| Formula | Symmetry | System | Method | Remark | Average volume per atom [A^3/atom] | measured |
|---|---|---|---|---|---|---|
| laitakarite (Bi₄Se₃) | - | +1% biaxial strain in the (11-20) plane | PBE+D3(BJ) | - | 30 | unstrained Bi4Se3 (R-3m): volume 30.08 Å³/atom (diffraction) |
| Au2Pb | Fd-3m | +3.6% biaxial strain in the (110) plane | EAM (force field) | - | 22 | unstrained Au2Pb (Fd-3m): volume 20.75 Å³/atom (diffraction) |
| VRh2Sn | I4/mmm | +1% biaxial strain in the (001) plane | SCAN | - | 15 | unstrained VRh2Sn (I4/mmm): volume 15.04 Å³/atom (diffraction) |
| AgBiO2 | R-3m | +0.5% biaxial strain in the (0001) plane | PBE+D3(BJ) | - | 19 | - |
| Si4GeSn3 | Cm | -4.5% biaxial strain in the (001) plane | SevenNet-0 (machine-learned potential) | doubtful: it relaxed to a cell whose proportions differ from the given one's by over 8% | 25 | - |
| GeSi₃ | C2/m, monoclinic | +0.75% uniaxial strain along [100] | PBE | - | 21 | - |
| InAl3O6 | Pm | - | r2SCAN | - | 11 | - |
| BiFe₃O₈ | R3̄m, rhombohedral | - | MACE-MPA-0 (machine-learned potential) | doubtful: it relaxed to a cell whose proportions differ from the given one's by over 8% | 14 | - |
| wurtzite beryllium telluride | - | +0.75% biaxial strain in the (0001) plane | PET-MAD-S 1.6 (machine-learned potential) | - | 23 | - |
| Ta6Cr7 | R-3m | - | PBE | - | 15 | - |
| AlN₃Sc₂ | Immm, orthorhombic | - | CHGNet 0.3.0 (machine-learned potential) | - | 11 | - |
| Bi₂Sb₂Se₃Te₃ | Pm, monoclinic | - | PET-OMAD-S+D3(BJ) (machine-learned potential) | - | 28 | - |
| Bi₂O₃ (bismuth trioxide) | P4̄2₁c, tetragonal | - | PBE | - | 19 | volume 16.88 Å³/atom (diffraction) |
| Ag₂C₂MnO₆ | P2₁/c, monoclinic | - | PBE+U | - | 17 | - |
| KLi₄NbO₅ | P1̄, triclinic | -1.5% biaxial strain in the (001) plane | PBEsol | - | 11 | - |
| AgCdCu | Imma, orthorhombic | +0.75% uniaxial strain along [001] | PET-OMat-S (machine-learned potential) | - | 17 | - |